Simulation summary

| crystal | space group | case | functional | remark | result | experiment |
|---|---|---|---|---|---|---|
| yttrium trichloride | C2/m | - | DFT (PBE) | - | theoretical band gap 5.02 eV | - |
| Ag2GeS3 | Cmc21 | - | DFT-LDA | - | lattice constant a 11.536 Å; lattice constant b 6.801 Å; lattice constant c 6.373 Å | a = 11.788, b = 7.075, c = 6.343 Å (300 K, synchrotron powder XRD, on the paper's own axes) |
| CsInTe2 | C2/c | - | revPBE+D3 | it relaxed far from the starting structure | energy of formation -0.65 eV/atom | - |
| O20P5Rb3Ti3 | Pca21 | - | vdW-DF3-opt2 | - | volume 13.9 Å³/atom | - |
| Ba2O18Te3V4 | C2/c | - | HSE06 hybrid DFT | - | volume 15.7 Å³/atom | volume = 15.09 Å³/atom (293 K, diffraction) |
| β-tungsten oxide (O29W10) | - | - | rev-vdW-DF2 | - | net moment 0.00 μB/atom | - |
| intermetallic YAg2 | I4/mmm | - | HSE06 hybrid DFT | - | volume 21.6 Å³/atom | - |
| Laves phase CsBi2 | Fd-3m | - | vdW-DF-cx | - | lattice constant a 9.621 Å | a = 9.76 Å (C15 Cu2Mg type) |
| cesium mercury sulfide Cs2Hg6S7 | P42nm | - | HSE06 hybrid DFT | - | theoretical least direct gap 1.43 eV | band gap = 1.61 eV |
| α-tellurium(IV) oxide | - | r2SCAN-optimized structure | QSGW | - | theoretical band gap 5.56 eV | optical gap = 3.5 eV |
| Li2SO4·H2O | P21 | - | optB88-vdW | - | volume 10.2 Å³/atom | volume = 10.33 Å³/atom (diffraction) |
| lithium metagermanate | Cmc21 | - | r2SCAN meta-GGA | - | bulk modulus 76 GPa | - |